Calculated properties

- CrZr2N in R-3m, rhombohedral: PET-OMat-S (machine-learned potential) cell volume per atom 16.3 Å^3/atom
- HfTe2 in P63mc, hexagonal, at 4.5 gigapascals: r2SCAN+D3(BJ) cell volume per atom 27.7 Å^3/atom
- TiReB2 in Amm2, orthorhombic: DFT-PBEsol cell volume per atom 9.8 Å^3/atom
- CuLaBaO4 in I4mm, tetragonal, +2% isotropic strain within the (001) plane: DFT-HSE06 (remark: doubtful: it relaxed to a cell whose proportions differ from the given one's by over 8%) cell volume per atom 14.2 Å^3/atom
- ZrPt3S4Se4 in P3m1: rVV10 cell volume per atom 21.8 Å^3/atom
- ZnIn3AsSe4 in P1: PET-OMAD-S (machine-learned potential) cell volume per atom 27.1 Å^3/atom
- CsNdS2 in P63/mmc: DFT-PBEsol cell volume per atom 29.6 Å^3/atom
- V2ZrHfGe2 in I4mm, tetragonal: DFT-HSE06 cell volume per atom 16.5 Å^3/atom
- InCuNiNb in F-43m, cubic: HSEsol cell volume per atom 14.4 Å^3/atom
- ZnCuNiMg in F-43m, cubic, at 2.5 gigapascals: DFT-r2SCAN cell volume per atom 12.7 Å^3/atom
- CdO in R3m, rhombohedral, uniaxially strained by +2% along [0001]: B3LYP+SOC cell volume per atom 17.0 Å^3/atom; vs measured: unstrained CdO (Fm-3m): volume 12.94 Å³/atom (diffraction)
- BeCd2SSe2 in P3m1, trigonal: MACE-MPA-0 (machine-learned potential) cell volume per atom 24.3 Å^3/atom
- Al3InLa in I4mm, tetragonal: DFT-r2SCAN cell volume per atom 22.7 Å^3/atom
- CdAuRhY in Pmmm, orthorhombic: r2SCAN+SOC cell volume per atom 19.2 Å^3/atom
- AgNiMg2 in P4/mmm, tetragonal: DFT-r2SCAN cell volume per atom 15.9 Å^3/atom
- SrRhNi in Imma: DFT-HSE06 cell volume per atom 17.7 Å^3/atom